Crystal	Symmetry	System	Method	Remark	Computed energy gap [eV]	experiment
trigonal AlCuAg	P3m1	-	optB88-vdW	-	0.0	-
GaN	-	(11-20) plane strained biaxially by +1.6%	PBE+D3	-	1.5	unstrained GaN (wurtzite, P63mc): band gap = 3.39 eV (298 K)
rhombohedral SnTiCd2O6	R3	-	DFT-LDA	-	2.1	-
cubic TiF2	Fm-3m	-	HSE06+D3(BJ)	-	2.8	-
zinc-blende InP	F-43m	-	GW (G₀W₀@PBE)	-	1.3	band gap = 1.35 eV (cubic (-43m))
tetragonal NiHf2	I4/mcm	-	DFT (PBE)	-	0.0	band gap = 0 eV (C16, a metal, no gap)
cubic AuCs	Pm-3m	(001) plane strained biaxially by -0.5%	HSE06 hybrid DFT	-	1.0	unstrained AuCs (Pm-3m): optical gap = 2.6 eV (optical absorption)
tetragonal Ge3Si	P-4m2	uniaxial strain ε = +1.5% along [001]	r2SCAN meta-GGA	-	0.4	-
defect chalcopyrite Ga2ZnTe4	-	-	DFT (PBEsol)	-	0.9	band gap = 1.35 eV (defect chalcopyrite, 298 K, structure uncertain)
Li3Sb	Fm-3m	-	GW (G₀W₀@PBE)	-	1.4	band gap = 1.25 eV (β)
tetragonal SnS	P4_2/mmc	-	DFT-LDA	-	0.0	SnS (alpha-SnS, orthorhombic Pnma): band gap = 1.05 eV
cubic ScN	Fm-3m	using the LuN cell parameters	DFT (PBEsol)	doubtful: the gap is so narrow that the bands may be crossed or inverted	0.1	unstrained ScN (rock salt, Fm-3m): band gap = 1.2 eV (ARPES)
wurtzite ZnTe	-	-	HSE06 hybrid DFT	-	2.3	ZnTe (P63mc): band gap = 2.3 eV (nanostructure, micro-photoluminescence of single nanowires at room temperature)
rock salt CaS	-	uniaxial strain ε = +2% along [001]	r2SCAN+rVV10	-	2.8	unstrained CaS (Fm-3m): band gap = 4.4 eV (indirect)
rhombohedral B2AsSb	R3m	uniaxial strain ε = -1.5% along [0001]	r2SCAN meta-GGA	-	0.9	-
CdO	Fm-3m	at 8 GPa	DFT (PBEsol)	-	0.0	CdO (Fm-3m) at ambient pressure: optical gap = 2.5 eV
vacancy-ordered double perovskite Cs2TeI6	-	at 1.5 GPa	GLLB-SC	-	2.0	Cs2TeI6 (Fm-3m) at ambient pressure: optical gap = 1.52 eV (optical)
KO3Br	R3m	+3.6% biaxial strain in the (0001) plane	r2SCAN meta-GGA	-	4.2	-
Al2S3	Cc	on the lattice of Ga2S3	HSE06@PBE	-	3.9	unstrained Al2S3 (P61): band gap = 4.1 eV
delafossite GaCuO2	-	-	DFT-LDA	-	1.2	band gap = 2.55 eV (powder, optical absorption)
tetragonal SnTiS4	I-4	-	HSE03	-	1.7	-
AlTi2C MAX phase	-	at 15 GPa	DFT-LDA	-	0.0	AlTi2C (MAX phase, P63/mmc) at ambient pressure: band gap = 0 eV (a metal, no gap)
tetragonal Bi2O2Se	I4/mmm	(001) plane strained biaxially by +1.5%	DFT (PBE)	-	0.3	-
3C-SiC	-	-	GW (G₀W₀@PBE)	-	2.2	band gap = 2.36 eV (3C, 300 K)
cubic Na2S	-	(110) plane strained biaxially by -3%	PBE0@PBE	-	4.3	-
dolomite CaMgC2O6	R-3	-	HSE06@PBE	-	7.3	-
AlAs	-	-2.4% biaxial strain parallel to (110), zero out-of-plane strain	PBE+D4	-	1.2	unstrained AlAs (F-43m): band gap = 2.16 eV (298 K)
trigonal GaB2N2P	P3m1	-	DFT-LDA	-	0.7	-
zinc-blende ZnSe	F-43m	at 2 GPa	GW (G₀W₀@PBE)	-	2.5	ZnSe (F-43m) at ambient pressure: band gap = 2.8 eV (bulk)
defect chalcopyrite Al2HgS4	-	-	HSE06@PBE	-	3.3	-
hexagonal AuScO2	P6_3/mmc	using the ScAgO2 cell parameters	HSE06 hybrid DFT	-	2.9	-
rhombohedral AlGaN2	R-3m	-	LDA (VWN)	-	2.2	-